Calculated properties

Hf5ZrO3 in P31m by PET-OMat-S (machine-learned potential) => volume 15.6 Å³ per atom
Hg3Zn4Se7 in R3 by Stillinger-Weber (force field) => volume 24.9 Å³ per atom
ZnTlInSnP₄ in I4̄ by SOGGA11 (remark: doubtful: the gap is so narrow that the bands may be inverted) => mean electron effective mass 0.03 electron masses
diyttrium carbide electride in R3̄m, +0.8% biaxial strain in the (0001) plane by BEEF-vdW => volume 23.2 Å³ per atom [measured: unstrained Y2C (R-3m): volume 22.71 Å³/atom (diffraction)]
ordered TiTaSi₀.₂₅Ge₀.₇₅ in Amm2 by r²SCAN => calculated band gap 0.00 eV
ordered Mg₀.₂₅Cd₀.₇₅S₀.₅Se₀.₅ in Pm by r²SCAN => volume 26.4 Å³ per atom
Mg-Zr-Rh-Zn compound MgZrRhZn in F4̄3m by r²SCAN => lattice constant a 6.458 Å, density 6.998 g/cm³, mean distance to the nearest neighbour 2.797 Å
La2GaCoO6 in R-3, on the lattice of La2InGaO6 by GGA-PBEsol (remark: without LO-TO splitting) => highest zone-center phonon frequency 538 cm⁻¹
H₂Cl₃ in Fdd2 by DFT-LDA => density of states within about 0.2 eV of the Fermi level 0.461 states/eV per atom
Zr₄GaN₂S in P6̄m2 by SevenNet-0 (machine-learned potential) => volume 15.8 Å³ per atom
cesium actinium telluride (CsAcTe₂) in P6₃/mmc by MVS => mean electron effective mass 0.52 electron masses
barium cobalt iridium oxide (BaCoIrO₆) in P312 by r²SCAN => volume 14.0 Å³ per atom